NbVN2 (space group P3m1), on the lattice of NbAlN2
functional: MS-PBEl
density of states within about 0.2 eV of the Fermi level: 0.589 states/eV per atom
mean Fermi velocity: 2.874 10⁵ m/s

TiAuAl$_2$ (space group P4/mmm)
functional: DFT-PBEsol
remark: without LO-TO splitting
highest zone-center phonon: 350 cm-1

CaRhCu$_4$ (space group F$\bar{4}$3m), on the lattice of CaAgCu4
functional: DFT (r2SCAN)
density of states within about 0.2 eV of the Fermi level: 0.405 states/eV per atom
Drude plasma energy (mean over directions): 3.431 eV
resistivity times mean free path, ρλ (mean over directions): 16.82 10⁻¹⁶ Ω m²

Ca$_2$ZnPAs (space group Cmc2$_1$)
functional: r2SCAN+D3(BJ)
calculated band gap: 1.20 eV

TiNbF$_6$ (space group Fm$\bar{3}$m)
functional: DFT-PBEsol
lowest optical phonon at the zone centre (negative if imaginary): 28.11 cm⁻¹

CaPbF6 (space group Fm-3m), at 2 GPa
functional: GW (G₀W₀@r2SCAN)
calculated band gap: 7.71 eV

strontium disilicide (space group P4$_3$32)
functional: DFT (r2SCAN)
density: 3.415 g/cm³
mean distance to the nearest neighbour: 2.682 Å
lattice constant a: 6.540 Å
mean distance from Sr to its 8 nearest neighbours: 3.289 Å
lab value: density 3.35 g/cm³ (cubic), a = 6.535 Å (diffraction)

Rb$_2$PdO$_2$ (space group Cmc2$_1$)
functional: MACE-MPA-0 (machine-learned potential)
volume: 19.6 Å³/atom

ordered Ga$_{0.6}$Al$_{0.4}$As$_{0.2}$P$_{0.8}$ (space group Imm2)
functional: r2SCAN+D4
calculated smallest direct gap: 1.845 eV

LaRh$_2$Zn$_3$ (space group P6/mmm), +2% uniaxial strain along [1-100]
functional: hybrid DFT (HSE06)
remark: without LO-TO splitting
highest zone-center phonon: 236 cm-1

ordered Mg$_{0.4}$Cd$_{0.6}$Te (space group I$\bar{4}$m2), +2.4% uniaxial strain along [100]
functional: DFT (r2SCAN)
calculated band gap: 1.74 eV
lab value: Mg0.4Cd0.6Te (alloy, F-43m): band gap 2.35 eV (film, 5 K)

lithium cesium sulfate (space group F$\bar{4}$3m)
functional: DFT-PBEsol
remark: doubtful
hole mass (harmonic mean over directions): 2.789 m_e

Hf2Ti3Ir (space group R-3m)
functional: hybrid DFT (HSE06)
calculated band gap: 0.00 eV

AgCuCdSiTe$_4$ (space group I$\bar{4}$), +1% biaxial strain in the (110) plane
functional: mBEEF
energy relative to the unstrained cell: 1.196 meV/atom
mean in-plane stress, positive in tension: 0.817 GPa

HfWRuC (space group P$\bar{6}$m2), on the lattice of TiWRuC
functional: DFT-PBEsol
density of states within about 0.2 eV of the Fermi level: 0.445 states/eV per atom

AgHg$_2$AlS$_4$ (space group I$\bar{4}$2m)
functional: PET-MAD-S 1.6 (machine-learned potential)
elastic constant C44: 23.21 GPa
Poisson's ratio (Hill average): 0.370
longitudinal speed of sound in a polycrystal: 3.735 km/s
transverse speed of sound in a polycrystal: 1.698 km/s
elastic Debye temperature: 198.7 K

Rb3LaBr6 (space group C2/m), on the lattice of Rb3LaCl6
functional: DFT (r2SCAN)
lowest optical phonon at the zone centre (negative if imaginary): -33.51 cm⁻¹
mean electronic relative permittivity: 2.812
long-wavelength refractive index (mean over directions): 1.677

ordered AuAlSe$_{0.5}$S$_{1.5}$ (space group Cm)
functional: DFT (LDA)
remark: doubtful
electron effective mass: 0.49 m_e

SrMgZnGa$_2$ (space group I$\bar{4}$m2), +1.5% biaxial strain in the (110) plane, other dimensions held
functional: DFT (r2SCAN)
density of states within about 0.2 eV of the Fermi level: 0.413 states/eV per atom
energy relative to the unstrained cell: 3.608 meV/atom
mean in-plane stress, positive in tension: 1.707 GPa

barium oxide (space group P6$_3$/mmc)
functional: DFT (LDA)
remark: without LO-TO splitting
highest zone-center phonon: 273 cm-1
lab value: BaO (Fm-3m): highest zone-centre phonon 146 cm⁻¹ (infrared TO mode)

ordered In$_{0.75}$Ga$_{0.25}$N (space group I$\bar{4}$2m), +2% biaxial strain in the (001) plane
functional: DFT (r2SCAN)
energy relative to the unstrained cell: 5.340 meV/atom
mean in-plane stress, positive in tension: 2.999 GPa

Pb$_4$CdSe$_5$ (space group I4/m)
functional: TM
volume: 27.6 Å³/atom

Zn2Y (space group P6/mmm)
functional: DFT (LDA)
density of states within about 0.2 eV of the Fermi level: 0.726 states/eV per atom
mean Fermi velocity: 4.529 10⁵ m/s

AgAuSn$_8$ (space group C222)
functional: HISS
calculated band gap: 0.00 eV